lithium azide (LiN$_3$) [C2/m] | r2SCAN+D3 | formation energy per atom: -0.20 eV atom⁻¹; vs observed: formation enthalpy 2.6 kcal/mol (298 K)
Cu$_6$Sn$_5$ [C2/c] | PBEsol | formation energy per atom: -0.04 eV atom⁻¹; vs observed: formation enthalpy -77.4 kJ/mol (η', 298 K)
lanthanum hexaboride (LaB$_6$) [Pm$\bar{3}$m] | PBE | formation energy per atom: -0.56 eV atom⁻¹; vs observed: formation enthalpy -400.4 kJ/mol (298 K, solution calorimetry in Pt)
thorium oxide sulfide (ThOS) [P4/nmm] | LDA | formation energy per atom: -3.30 eV atom⁻¹
Cu$_{12}$Sb$_4$S$_{13}$ [I$\bar{4}$3m] | SCAN | formation energy per atom: -0.28 eV atom⁻¹; vs observed: formation enthalpy -929 kJ/mol, or -0.332 eV per atom (at 298 K, by electromotive force measurements)
cubic perovskite rubidium cobalt trifluoride | PBE+U | formation energy per atom: -2.64 eV atom⁻¹
La5Ge3 [P63/mcm] | AM05 | formation energy per atom: -0.69 eV atom⁻¹
pyrite-type rhodium diselenide [Pa$\bar{3}$] | BEEF-vdW | formation energy per atom: -0.35 eV atom⁻¹
orthoferrosilite (iron(II) metasilicate) | PBEsol (remark: it relaxed far from the starting structure) | formation energy per atom: -2.04 eV atom⁻¹; vs observed: formation enthalpy -2.4775 eV/atom (ferrosilite, 298 K)
wittichenite BiCu$_3$S$_3$ | optB86b-vdW | formation energy per atom: -0.25 eV atom⁻¹; vs observed: formation enthalpy -209.9 kJ/mol (powder, 298 K, EMF with solid electrolyte)
rock-salt silver monofluoride | LAK | formation energy per atom: -1.45 eV atom⁻¹; vs observed: formation enthalpy -204.6 kJ/mol (298 K)
LBO (LBO) [Pna2$_1$] | rVV10 | formation energy per atom: -2.54 eV atom⁻¹; vs observed: formation enthalpy -1113.7 kcal/mol for Li2B6O10 (polycrystal, 298 K, solution calorimetry)